r²SCAN+D3(BJ)-ATM run on InAl3PAs3 in Pmm2, -2% uniaxial strain along [010] (remark: without LO-TO splitting) finished: top optical phonon = 432 cm⁻¹
PET-OMAD-S (machine-learned potential) run on CuAuCdSiTe4 in I-4, No. 82 (remark: without LO-TO splitting) finished: top optical phonon = 336 cm⁻¹
HSE06 run on Cs2LiCdF6 in I4/mmm, No. 139 (remark: doubtful: it relaxed to a cell whose proportions differ from the given one's by over 8%; without LO-TO splitting) finished: top optical phonon = 513 cm⁻¹
PET-OMat-S (machine-learned potential) run on Mg3Co2Cu in Cmmm (remark: without LO-TO splitting) finished: top optical phonon = 322 cm⁻¹
r²SCAN run on BaLaBS4 in C2/m (remark: without LO-TO splitting) finished: top optical phonon = 861 cm⁻¹
r²SCAN run on VGe2 in P6222, No. 180, on the lattice of TiGe2 (remark: without LO-TO splitting) finished: top optical phonon = 231 cm⁻¹
SevenNet-0+D3(BJ) (machine-learned potential) run on InAl3Ga3P4Sb3 in Cm, No. 8, +1.5% biaxial strain in the (001) plane (remark: without LO-TO splitting) finished: top optical phonon = 411 cm⁻¹
HSE06 run on SrO2 in Cmcm, No. 63 (remark: without LO-TO splitting) finished: top optical phonon = 942 cm⁻¹ [measured: SrO2 (I4/mmm): highest zone-centre phonon = 865 cm⁻¹ (powder, Raman)]
r²SCAN run on CdPb4Te5 in I4/mmm, No. 139 (remark: without LO-TO splitting) finished: top optical phonon = 127 cm⁻¹
PET-MAD-S 1.6 (machine-learned potential) run on MgWF6 in Fm-3m, No. 225 (remark: without LO-TO splitting) finished: top optical phonon = 679 cm⁻¹
r²SCAN run on LaTeO3F in P-1, No. 2, +1% uniaxial strain along [100] (remark: without LO-TO splitting) finished: top optical phonon = 788 cm⁻¹
HSE06 run on VPd2Ni2 in C2/m, No. 12 (remark: without LO-TO splitting) finished: top optical phonon = 248 cm⁻¹
r²SCAN run on SrRhGe3 in I4mm, No. 107, at 5 GPa (remark: without LO-TO splitting) finished: top optical phonon = 258 cm⁻¹
HSE06 run on La4Mg3Ga in R-3m, No. 166, +3% uniaxial strain along [1-100] (remark: without LO-TO splitting) finished: top optical phonon = 201 cm⁻¹
PBEsol run on Mg2Zn2S3Te in R3m, +1.5% biaxial strain in the (0001) plane, other dimensions held (remark: without LO-TO splitting) finished: top optical phonon = 378 cm⁻¹
PBEsol run on ordered Mg0.75Cd0.25O in P4/nmm, No. 129 (remark: without LO-TO splitting) finished: top optical phonon = 671 cm⁻¹
GFN1-xTB (tight binding) run on Ge5Si3 in Pm, +3.6% biaxial strain in the (001) plane, other dimensions held (remark: without LO-TO splitting) finished: top optical phonon = 293 cm⁻¹
PET-OMAD-S (machine-learned potential) run on RbScO2 in P63/mmc, No. 194, at 4.5 GPa (remark: without LO-TO splitting) finished: top optical phonon = 614 cm⁻¹
HSE06 run on Zr3NiO in Cmcm, No. 63 (remark: without LO-TO splitting) finished: top optical phonon = 432 cm⁻¹
BEEF-vdW run on MoSiGe in P3212, No. 153 (remark: without LO-TO splitting) finished: top optical phonon = 346 cm⁻¹
r²SCAN run on Nb4WCr in P4/mmm, No. 123 (remark: without LO-TO splitting) finished: top optical phonon = 259 cm⁻¹
r²SCAN run on ordered In0.125Ga0.625Al0.25P in R3m, No. 160 (remark: without LO-TO splitting) finished: top optical phonon = 468 cm⁻¹
PET-OMAD-S (machine-learned potential) run on Li3AlP2 in Ibam, No. 72 (remark: without LO-TO splitting) finished: top optical phonon = 515 cm⁻¹
PBEsol run on BaLaS2F in P4/nmm (remark: without LO-TO splitting) finished: top optical phonon = 365 cm⁻¹